DFT results

Cu<sub>3</sub>Al<sub>4</sub> (R3m), (11-20) surface plane, 6.8 Å slab; PBEsol; calculated energy band gap: 0.00 eV
In<sub>2</sub>Ga<sub>2</sub>Se<sub>5</sub>Te (Cm); HISS; calculated energy band gap: 1.19 eV
RbNaCdTeSe (Ama2); HSE06; calculated energy band gap: 2.32 eV
HfScZr<sub>6</sub>Sb<sub>4</sub>P<sub>4</sub> (Cm); HSE06; calculated energy band gap: 0.00 eV
MnAlSi (P4/nmm), (001) surface, 11.4 Å film; optB86b-vdW+SOC; calculated energy band gap: 0.00 eV
PtIn5 (I4/mcm); vdW-DF-C09; calculated energy band gap: 0.00 eV
NaRhF6 (Fm-3m), (001) surface, 4.2 Å film; LDA; calculated energy band gap: 0.00 eV
Hf<sub>2</sub>N<sub>2</sub>Se (P6<sub>3</sub>/mmc); PBEsol; calculated energy band gap: 0.54 eV
Nb6Cu7 (R-3m), (10-11) surface, 12.6 Å film; HSE06; calculated energy band gap: 0.00 eV
V<sub>4</sub>SiSb<sub>2</sub> (I4/mcm), (101) surface plane, 6.3 Å slab; HSE06; calculated energy band gap: 0.00 eV
BeZnS2 (Pmn21), (010) surface, 21.7 Å film; HSE06; calculated energy band gap: 3.90 eV
CuInTe<sub>2</sub> (Pmn2<sub>1</sub>), (100) surface plane, 6.6 Å slab; HISS+SOC; calculated energy band gap: 1.28 eV; vs measured: bulk CuInTe2 (chalcopyrite, I-42d): band gap = 0.95 eV (298 K)
Hf<sub>2</sub>Pd<sub>2</sub>Au (Cmcm), (110) surface plane, 9.3 Å slab; HSE06; calculated energy band gap: 0.00 eV
Ga<sub>2</sub>AlBAs<sub>4</sub> (Cm), (010) surface plane, 7.7 Å slab; HSE06; calculated energy band gap: 1.41 eV
La<sub>4</sub>YIn<sub>5</sub> (P4/mmm), (110) surface plane, 8.1 Å slab; r²SCAN; calculated energy band gap: 0.00 eV
CrBr2 (P42/mnm); HSE06; calculated energy band gap: 2.85 eV
MgVGe (P4/nmm), (100) surface, 3.8 Å film; PBEsol+DMFT; calculated energy band gap: 0.00 eV
NbW<sub>2</sub>S<sub>3</sub>Te<sub>3</sub> (Cm), two-dimensional structure, 2-layer slab; r²SCAN; calculated energy band gap: 0.00 eV
WSiC2 (R3m), (11-20) surface, 6.2 Å film; PBEsol (remark: doubtful: the gap is so narrow that the bands may be crossed or inverted); calculated energy band gap: 0.08 eV
LiMoOsAl (F-43m), (110) surface plane, 6.4 Å slab; HSEsol; calculated energy band gap: 0.00 eV
SbTeSe (C2/m), (100) surface plane, 6.3 Å slab; MS2; calculated energy band gap: 0.00 eV
MgSO4 (I41/amd); HISS; calculated energy band gap: 9.23 eV
KCuSe (P6<sub>3</sub>/mmc), (11-20) surface plane, 6.2 Å slab; HSE06; calculated energy band gap: 2.62 eV
TiCo2Al2 (R3m), (11-20) surface, 8.2 Å film; BLYP; calculated energy band gap: 0.00 eV
Sr<sub>2</sub>YS<sub>3</sub> (P-3m1), (10-10) surface plane, 10.5 Å slab; HSE06; calculated energy band gap: 0.00 eV
MoO<sub>2</sub>Cl<sub>2</sub> (Pmc2<sub>1</sub>); HSE06; calculated energy band gap: 3.23 eV
Rh<sub>5</sub>Zn, thin film exposing the (101) face, approx. thickness: 10 Å, orientation: {331} (parent cubic basis), substitution: Ir for outermost Rh; HSE12s; calculated energy band gap: 0.00 eV
YbNi2B2C (I4/mmm), (100) surface, 6.9 Å film; PBEsol; calculated energy band gap: 0.00 eV; vs measured: bulk YbNi2B2C (I4/mmm): band gap = 0 eV (a metal, no gap)
SrPd4Bi2, (001) film, about 11 Å thick (on the ordered crystal's own axes), with Sb for the outermost Bi; LDA; calculated energy band gap: 0.00 eV
InAl<sub>2</sub>P<sub>3</sub> (Cc), (010) surface plane, 11.9 Å slab; HSE06; calculated energy band gap: 2.03 eV
SrAlSiH (P3m1), (11-20) surface, 4.2 Å film; HSE06; calculated energy band gap: 0.99 eV; vs measured: bulk SrAlSiH (P3m1): optical gap = 0.63 eV (at an unstated temperature, by optical absorption)
Ni<sub>3</sub>AgAl<sub>4</sub> (P4/mmm), (110) surface plane, 4.1 Å slab; HSE06; calculated energy band gap: 0.00 eV